First-principles data

When KBaAlTe$_3$ (space group Pnma, no. 62) is calculated with DFT-HSE06, the calculated band gap is 1.84 eV.
When EuHg7P16 (space group P-6m2) is calculated with DFT-HSE06, the calculated band gap is 0.00 eV.
Measurements on PbI2 (P-3m1) find a band gap of 2.6 eV (300 K). When PbI2 (space group Pnnm) is calculated with r²SCAN+rVV10, the calculated band gap is 2.37 eV.
When Na$_3$Y$_3$HgO$_7$ (space group R3, no. 146) is calculated with DFT-HSE06, the calculated band gap is 3.57 eV.
We ran DD-r²SCANH with spin-orbit coupling on Mg$_3$Se$_2$S (space group Cc, no. 9) and found that its calculated band gap is 4.77 eV.
We ran DFT-r2SCAN on Sr$_4$Al$_5$SiAsO$_{12}$ (space group I-4, no. 82) and found that its calculated band gap is 1.81 eV.
When Tl$_2$MgS$_2$ (space group Ibam, no. 72) is calculated with DFT-HSE06, the calculated band gap is 1.99 eV.
We ran r²SCANh on LiTlZn$_{14}$S$_{16}$ (space group P3m1, no. 156) and found that its calculated band gap is 1.98 eV.
When RbIr$_4$In$_6$ (space group P-6m2, no. 187) is calculated with r²SCAN+rVV10, the calculated band gap is 0.00 eV.
When In$_4$SeS$_4$ (space group Cm, no. 8) is calculated with DFT-HSE06, the calculated band gap is 1.19 eV.
When Sr2Ca3As3 (space group P63/mcm) is calculated with DFT-HSE06, the calculated band gap is 0.00 eV.
In experiments on Ga2Te3 (sphalerite, F-43m), the band gap is 1.35 eV (298 K). We ran DFT-HSE06 on Ga2Te3 (space group Fd-3) and found that its calculated band gap is 1.15 eV.
When YIrO$_5$ (space group C2/c, no. 15) is calculated with DFT-r2SCAN, the calculated band gap is 0.00 eV.
When ZrReSi (space group P-62m, no. 189) is calculated with DFT-r2SCAN, the calculated band gap is 0.00 eV.
We ran HSEsol on In$_{32}$Sn$_8$GeS$_{31}$ (space group P1, no. 1) and found that its calculated band gap is 1.27 eV.
As measured, Ba2BiTaO6 (R-3) has a band gap of 3.2 eV (film, 40 nm, optical absorption). We ran HSEsol on rhombohedral Ba$_2$BiTaO$_6$ and found that its calculated band gap is 3.47 eV.